First-principles data

## NiO (space group P63/mmc)
HSE results
V/N: 9.2 Å³ per atom
experimental value: NiO (Fm-3m): volume = 9.11 Å³/atom (diffraction)

## η-TiNi3
r²SCAN results
crystal density: 8.17 g/cm3
ΔE vs. competing phases: -101 meV per atom
energy of cohesion: 5.13 eV/atom
total DOS at the Fermi energy: 0.17 per eV per atom

## Rb2UTcO6 (space group Fm-3m)
r²SCAN results
largest local moment: 1.61 μ_B
net magnetization: 0.00 T
energy of the lowest non-ferromagnetic order relative to the ferromagnetic state: -40 meV per magnetic atom

## Li9Fe5O14 (space group #1), double counting: following, kelvin: 600
PBEsol+DMFT at 600 K results
magnetic-ion contribution to the states at the poorer edge of that gap: 40 %

## double perovskite La2NiPtO6
r2SCAN+rVV10 results
largest local moment: 1.57 μ_B
net magnetization: 0.00 T
energy of the lowest non-ferromagnetic order relative to the ferromagnetic state: -7 meV per magnetic atom

## BaSmIr (space group #129)
r²SCAN results
V/N: 30.4 Å³ per atom

## Tl5S2Cl (space group I4/mcm)
r2SCAN+rVV10 results
calculated min. direct gap: 0.37 eV

## (SCl2)(POCl3) (space group #1)
r2SCAN+D4 results
calculated min. direct gap: 2.57 eV

## CsMgCl3 (space group #194)
r2SCAN+rVV10 results
crystal density: 3.19 g/cm3
ΔE vs. competing phases: -26 meV per atom
energy of cohesion: 3.66 eV/atom
experimental value: density = 3.09 g/cm³ (hexagonal, CsNiCl3 type, single crystal, X-ray density)

## WOsPt (space group #62)
r²SCAN results
V/N: 14.9 Å³ per atom

## HoB2C2 (space group #127)
GGA-PBE results
V/N: 10.1 Å³ per atom
experimental value: volume = 10.09 Å³/atom (diffraction)

## YZn2 (space group #74)
derived from the RPA on formation and cohesion (on PBEsol's orbitals) results
RPA formation energy of the compound per Zn atom: -0.66 eV

## Sr3CaTiO6 (space group #167)
HSE results
HSE06 band gap: 4.65 eV

## LiFe2O3 (space group #2)
r2SCAN+U results
formation enthalpy: -1.76 eV/atom

## Tl2ReCl6 (space group #225)
r2SCAN+rVV10 results
largest local moment: 1.78 μ_B
net magnetization: 0.00 T
energy of the lowest non-ferromagnetic order relative to the ferromagnetic state: -19 meV per magnetic atom

## Na2GeN2 (space group #60), NSP calculation
r2SCAN+rVV10 results
compression modulus: 75 GPa

## LiHS (space group #5)
r²SCAN results
magnetic moment: 0.00 μB/atom

## Li2Mg5Ni3O10 (space group #1)
r²SCAN results
calculated min. direct gap: 0.86 eV

## Cu3Au-type HfPt3
BEEF-vdW results
V/N: 16.6 Å³ per atom
experimental value: HfPt3 (P63/mmc): volume = 15.83 Å³/atom (diffraction)

## LiLaAs2 (space group #11)
r²SCAN results
formation enthalpy: -1.22 eV/atom

## GdS2 (space group #14)
GGA-PBE results
crystal density: 5.91 g/cm3
ΔE vs. competing phases: 0 meV per atom
experimental value: GdS2 (phase not stated): density = 5.98 g/cm³ (x-ray)

## KAuCl3 (space group I4/mmm)
HSEsol results
calculated band gap: 1.22 eV

## NiTcO3 (space group R3c)
r²SCAN results
crystal density: 6.57 g/cm3
ΔE vs. competing phases: 22 meV per atom
energy of cohesion: 5.33 eV/atom

## pyrargyrite Ag3SbS3 (space group R3c)
r²SCAN results
ion-clamped dielectric constant (r²SCAN): 8.54

## BiCdO2I (space group #12)
r2SCAN+rVV10 results
calculated min. direct gap: 2.27 eV
experimental value: BiCdO2I (alloy, I4/mmm): band gap = 2.52 eV (nanostructure, optical absorption edge)

## ScGaO3 (space group #148)
vdW-DF-cx results
V/N: 10.7 Å³ per atom

## LiEuAlF6 (space group #216)
r2SCAN+rVV10 results
magnetic moment: 0.78 μB/atom

## MoNBr2 (space group #40)
constrained RPA (on PBEsol's bands without spin) results
Hubbard parameter U of the frontier d bands in the constrained random-phase approximation: 2.3 eV
Hund's exchange JH of the frontier d bands from constrained RPA: 0.22 eV
frontier d-band interaction-to-bandwidth ratio U/W (cRPA): 0.45
ratio of the intersite electron-transfer energy cost to the hopping-induced orbital broadening: 4.48

## Sr2Ac6O11 (space group #166), compare: mixture
PBE against the same mixture results
formation energy from competing phases (GGA-PBE): 36 meV per atom

## Ni5HfO4(BO3)2 (space group #62)
r2SCAN+U results
remark: the magnetic order is undecided
largest local moment: 1.69 μ_B

## CsGdZnSe3 (space group #63)
r2SCAN+rVV10 results
largest local moment: 6.98 μ_B
net magnetization: 0.00 T
energy of the lowest non-ferromagnetic order relative to the ferromagnetic state: -2 meV per magnetic atom

## NaCuO (space group #139)
r²SCAN results
crystal density: 3.81 g/cm3
ΔE vs. competing phases: -65 meV per atom
energy of cohesion: 3.71 eV/atom